ordered HgSe₀.₁₂₅Te₀.₈₇₅ in P4̄2m, no. 111
functional: PET-MAD-S 1.6+D3(BJ) (machine-learned potential)
ΔE_f: -0.19 eV atom⁻¹

wolframite-type zinc molybdate
functional: r²SCAN+rVV10
ΔE_f: -2.03 eV atom⁻¹
experiment: ZnMoO4 (P-1): formation enthalpy -1139.7 kJ/mol

H₆RuSr₂ in Fm3̄m, no. 225
functional: SevenNet-l3i5 (machine-learned potential)
ΔE_f: -0.57 eV atom⁻¹

BaI4 in P-1
functional: LDA
remark: doubtful: it includes the strain energy of another functional's geometry
ΔE_f: -1.47 eV atom⁻¹

ordered Hf₀.₅Zr₀.₅Ni₂Cu₃ in Immm, no. 71
functional: r2SCAN
ΔE_f: -0.17 eV atom⁻¹

Rb2CdF4 in I4/mmm
functional: PET-MAD-S 1.6 (machine-learned potential)
ΔE_f: -2.79 eV atom⁻¹

Ba2Mg2BiSbH2 in P21/m
functional: LDA
remark: doubtful: it includes the strain energy of another functional's geometry
ΔE_f: -0.74 eV atom⁻¹

Ge₂PtS₂Te₂ in C2/m, no. 12, two-dimensional (2D) nanosheet, 1-layer slab
functional: BEEF-vdW
remark: doubtful: it includes the strain energy of another functional's geometry
ΔE_f: -0.19 eV atom⁻¹

V2CAs2 in R-3m
functional: rVV10
ΔE_f: -0.33 eV atom⁻¹

NaS₂Zr in R3̄m, no. 166
functional: PBEsol
ΔE_f: -1.58 eV atom⁻¹

CoNi₂ in C2/c, no. 15
functional: r2SCAN
ΔE_f: -0.01 eV atom⁻¹

Ti3VN2 in Imma
functional: vdW-DF-cx
remark: doubtful: it includes the strain energy of another functional's geometry
ΔE_f: -1.52 eV atom⁻¹

Ba5Zn4Cd2 in Amm2
functional: HSE06
remark: doubtful: it includes the strain energy of another functional's geometry
ΔE_f: -0.18 eV atom⁻¹

Pd₅Sn in Cmmm, no. 65
functional: r²SCAN-L
remark: doubtful: it includes the strain energy of another functional's geometry
ΔE_f: -0.32 eV atom⁻¹

GeRh₂ in Pnma, no. 62
functional: r2SCAN
ΔE_f: -0.47 eV atom⁻¹

Hf₄PdRh in Cmmm, no. 65
functional: HSE06
remark: doubtful: it includes the strain energy of another functional's geometry
ΔE_f: -0.64 eV atom⁻¹

MnCo2Se6 in C2/m, sheet, 1 layer
functional: r²SCAN+rVV10
ΔE_f: -0.34 eV atom⁻¹

Ta2Mo2S3Se5 in Cm
functional: vdW-DF-C09
remark: doubtful: it includes the strain energy of another functional's geometry
ΔE_f: -0.92 eV atom⁻¹

Ba4SiGeTe8 in Pm
functional: PET-OMat-S (machine-learned potential)
ΔE_f: -1.05 eV atom⁻¹

NiPt₃Si₃Ti in Cmm2, no. 35
functional: PBEsol
ΔE_f: -0.60 eV atom⁻¹

red lead in P4₂/mbc, no. 135
functional: HSE06
remark: doubtful: it includes the strain energy of another functional's geometry
ΔE_f: -1.02 eV atom⁻¹
experiment: formation enthalpy -718.6 kJ/mol (298 K, Kubaschewski thermochemical tables)

ordered W₀.₂₅Mo₀.₇₅S₀.₇₅Te₁.₂₅ in Pm, no. 6
functional: r²SCAN+rVV10
ΔE_f: -0.51 eV atom⁻¹

Ge₆Ta₂Zr in C222, no. 21
functional: r2SCAN
ΔE_f: -0.32 eV atom⁻¹

AlNb₅Sn₂ in I4/mcm, no. 140
functional: HSE06
remark: doubtful: it includes the strain energy of another functional's geometry
ΔE_f: -0.33 eV atom⁻¹

Mo₃Nb₂Ti in P4/mmm, no. 123
functional: HSE06
remark: doubtful: it includes the strain energy of another functional's geometry
ΔE_f: -0.06 eV atom⁻¹

Pb₂S₂SnTe in P3̄m1, no. 164
functional: r2SCAN
ΔE_f: -0.50 eV atom⁻¹

CuLa₈Sn₂ in P1̄, no. 2
functional: HSE06
remark: doubtful: it includes the strain energy of another functional's geometry
ΔE_f: -0.38 eV atom⁻¹

V3W3Mo in P-1
functional: MACE-MPA-0 (machine-learned potential)
ΔE_f: -0.09 eV atom⁻¹

ordered SrPtSi₀.₅Ge₂.₅ in Amm2, no. 38
functional: LAK
remark: doubtful: it includes the strain energy of another functional's geometry
ΔE_f: -0.56 eV atom⁻¹

C₅Ta₆ in C2/m, no. 12
functional: PBEsol
ΔE_f: -0.72 eV atom⁻¹

sodium bismuth tungstate in C2/m, no. 12
functional: PBEsol
ΔE_f: -2.06 eV atom⁻¹

Si₁₀Ta₂W₃ in C2/m, no. 12
functional: PBEsol
ΔE_f: -0.47 eV atom⁻¹